First-principles data

Crystal & Space group & Case & Functional & Result & observed \\
\hline
AuSbBr₄ & C2 & - & r²SCAN & theoretical density 4.96 g/cm^3; energy relative to competing phases 47 meV atom⁻¹; crystal binding energy relative to isolated atoms 2.35 eV per atom & - \\
beryllium palladium sulfide Be₂PdS₃ & P4̄m2 & temperature: 300 & r²SCAN & proportion of heat-carrying phonon scattering due to four-phonon interactions in an r2SCAN BTE calculation at 300 K 6 %; phonon MFP at 50% of cumulative κL at 300 K from the Boltzmann transport equation with r2SCAN 90.3 nm & - \\
Cs2Sr(N3)4 & Cmcm & - & r²SCAN & V/N 18.2 Å3/atom & volume = 18.13 Å³/atom (diffraction) \\
Zr₂Te₃Br & R3m & - & rev-vdW-DF2 & V/N 29.1 Å3/atom & - \\
Tl₂WO₄ (thallium tungstate) & P3̄m1 & - & r2SCAN+rVV10 & theoretical density 8.11 g/cm^3; energy relative to competing phases 12 meV atom⁻¹; crystal binding energy relative to isolated atoms 5.25 eV per atom & Tl2WO4 (hexagonal): density = 7.854 g/cm³ \\
LaBe2Al & Cmmm & - & r²SCAN & V/N 20.6 Å3/atom & - \\
AgReO₄ (silver perrhenate) & I4₁/a & - & G0W0@r2SCAN (with r2SCAN's spin-orbit coupling added) & calculated G0W0+SOC direct band gap 4.16 eV; calculated minimum direct gap minus fundamental gap from G0W0 with spin-orbit coupling 0.12 eV & - \\
calcium palladium copper germanide CaPdCuGe₂ & I4̄m2 & wavelength: 633, thickness: 10 & GGA-PBEsol & b* component in CIE L*a*b* color space -3; CIE 1976 a,b chroma 13; solar absorptance of a flat surface 40 %; daylight transmittance at a film thickness of 10 nm 47 %; spectral width of the hyperbolic region 0.00 eV; reflectance difference between polarizations at 633 nm 20 points & - \\